DFT results

Compound	Symmetry	Case	Functional	Remark	Result	experiment
Ti3GaC	No. 221	-	DFT (r2SCAN)	-	density of states N(E) averaged over approximately EF ± 0.2 eV 0.568 states/eV per atom; direction-averaged Drude plasma frequency 3.067 eV; direction-averaged ρλ 15.89 10⁻¹⁶ Ω m²	-
Nb3V2CN4	P3m1	-	DFT (PBEsol)	-	formation energy per atom -1.07 eV atom⁻¹	-
Cd3ZnS3Te	No. 156	ε_biax = -3% in the (0001) plane	DFT (r2SCAN)	-	average volume per atom 25.2 Å^3/atom	-
Mg2LaAg2	No. 139	-	r²SCAN+SOC	-	computed band gap 0.00 eV	-
TaVB4	No. 191	1/1 SL	BEEF-vdW	-	ρλ along the c-axis 8.013 10⁻¹⁶ Ω m²	-
CuAu-type NbIr	-	-	MS2	-	formation energy per atom -0.55 eV atom⁻¹	-
SnZn3Se4	No. 160	-	DFT (r2SCAN)	without LO-TO splitting	maximum zone-center phonon frequency (no LO-TO splitting) 220 1/cm	-
LiNbO3-type MgSiO3	-	-	PET-OMat-S (machine-learned potential)	-	average volume per atom 8.6 Å^3/atom	MgSiO3 (Pbca): volume = 10.41 Å³/atom (diffraction)
half-Heusler ZrPtSn	-	uniaxial strain ε = +1.5% along [001]	hybrid DFT (HSE06)	-	computed band gap 1.28 eV	-
MgAg2SiSe4	No. 121	-	BEEF-vdW	-	lowest zone-center optical phonon frequency (negative if imaginary) 35.81 1/cm	-
InAl2NAs2	I-4m2	+3% biaxial strain in the (001) plane	TPSSh	-	computed smallest direct gap 0.602 eV	-
BeTe	F-43m	-2.25% uniaxial strain along [110]	PET-OMat-S (machine-learned potential)	-	lowest zone-center optical phonon frequency (negative if imaginary) 460.7 1/cm; orientation-averaged phonon thermal conductivity at 300 K 81.08 W/(m K); κl,avg (300 K, no isotope scattering) 159.5 W/(m K)	-